Calculated properties

Formula & Space group & Case & Method & Remark & Result & observed \\
\hline
BaRu$_2$P$_2$ & I4/mmm, #139 & - & PBE & - & ΔE$_f$ -0.96 eV per atom & - \\
BFO (BiFeO$_3$) & P4mm, #99 & - & PET-OMat-S (machine-learned potential) & not the ground state & cell volume per atom 13.9 Å³ per atom & BiFeO3 (R3c): volume = 12.48 Å³/atom (diffraction) \\
TaVN$_2$ & P3m1, #156 & (0001) in-plane biaxial strain of -1% & PBE & - & lattice constant a 3.063 Å; length of lattice vector c 5.812 Å; density ρ 9.136 g/cm^3; nearest-neighbor distance averaged over all atoms 1.906 Å; minimum distance from Ta to its nearest neighbors 2.010 Å; maximum first-shell bond length around tantalum 2.125 Å & - \\
ZrSnO4 & C2 & +0.5% biaxial strain in the (001) plane & LAK & doubtful & hole conductivity effective mass (directional harmonic mean) 3.461 m_0 & - \\
LaZrBr$_2$ & R3m, #160 & ε$_{biax}$ = +1% in the (0001) plane, all other strains zero & PBE+D3(BJ) & doubtful: the average over energy may be far from the value at the Fermi level itself, and can even change the other way & density of states within about 0.2 eV of the Fermi energy 1.143 states/eV per atom & - \\
MgCdIn$_4$O$_8$ & F$\bar{4}$3m, #216 & ε_[110] = -3%, uniaxial & PBEsol & - & density ρ 6.475 g/cm^3; nearest-neighbor distance averaged over all atoms 2.122 Å; minimum distance from O to its nearest neighbors 2.047 Å; maximum first-shell bond length around oxygen 2.220 Å; mean ε$_{trans}$ 0.985 % & - \\
WMoS$_4$ & - & 2D form, in-plane uniaxial ε = -0.75%, ⊥ shortest lattice translation & r2SCAN & - & E$_{strain}$ 0.729 meV/atom; 2D uniaxial stress σ (positive in tension) -1.071 N/m & - \\
Sc$_4$O$_3$Se$_3$ & P2/m, #10 & - & PBE & - & ΔE$_f$ -2.32 eV per atom & - \\
WAsI & P$\bar{6}$m2, #187 & - & PBE & - & density of states within about 0.2 eV of the Fermi energy 0.857 states/eV per atom & - \\
Zn$_3$S$_2$Te & P3m1, #156 & - & LDA & - & minimum optical phonon frequency ω$_{min}$ at the Γ point (imaginary modes negative) 40.29 cm^-1 & - \\
TaMoS4 & P-6m2 & - & RPBE & - & density of states within about 0.2 eV of the Fermi energy 0.387 states/eV per atom & - \\
rutile vanadium(IV) oxide & P4$_2$/mnm, #136 & - & PBE & - & θ$_D$ from elastic constants 777.6 K & VO2 (phase not stated): Debye temperature = 700 K (powder, calorimetric, insulating phase, evaluated at 150 K) \\
HfTi$_2$N$_3$ & I4/mmm, #139 & - & PBEsol & - & ΔE$_f$ -1.94 eV per atom & - \\
InGaSeTe & R3m, #160 & (0001) in-plane biaxial strain of -1.5% & PBE+D3(BJ) & - & out-of-plane strain normal to (0001) 1.062 % & - \\
MoTe$_4$Br & - & 2D form, in-plane uniaxial ε = -1%, ⊥ shortest lattice translation & r2SCAN & - & minimum optical phonon frequency ω$_{min}$ at the Γ point (imaginary modes negative) 18.31 cm^-1 & - \\
ZrSiN2O & Cc & - & LDA & - & ΔE$_f$ -2.10 eV per atom & - \\
MgZn2O3 & I-4m2 & +1% biaxial strain in the (100) plane, other dimensions held & PBEsol & - & nearest-neighbor distance averaged over all atoms 1.984 Å; minimum distance from Zn to its nearest neighbors 1.988 Å; maximum first-shell bond length around zinc 1.993 Å & - \\
GeSi3 & Pmn21 & +1.5% biaxial strain in the (001) plane & GFN1-xTB (tight binding) & without LO-TO splitting & highest optical phonon frequency at Γ 428 cm^-1 & Si0.75Ge0.25 (diamond-type random alloy, Fd-3m): highest zone-centre phonon = 502 cm⁻¹ (film, 300 K, Raman scattering) \\
InGaNAs & P3m1, #156 & ε_[0001] = +3%, uniaxial & PBEsol & - & density of states within about 0.2 eV of the Fermi energy 0.125 states/eV per atom; E$_{strain}$ 7.641 meV/atom; uniaxial tensile stress (negative in compression) 4.513 GPa & - \\
In$_2$AsSb & P$\bar{4}$m2, #115 & - & PBE & - & K$_0$ 42 GPa & - \\
BaPbAl4Te8 & P422 & - & SevenNet-l3i5 (machine-learned potential) & - & cell volume per atom 34.8 Å³ per atom & - \\
W$_3$MoO$_{12}$ & P4mm, #99 & - & PBE & doubtful: the gap is so narrow that the bands may be crossed or inverted & calculated bandgap energy 0.10 eV & - \\
GaAl2P3 & C222 & -1% biaxial strain in the (010) plane & PET-MAD-S 1.6+D3(BJ) (machine-learned potential) & - & cell volume per atom 19.9 Å³ per atom & - \\
MgCdZn$_4$O$_6$ & Cm, #8 & ε_[010] = -1.6%, uniaxial & PBE+D3(BJ) & - & effective mass of electrons 0.15 m_0 & - \\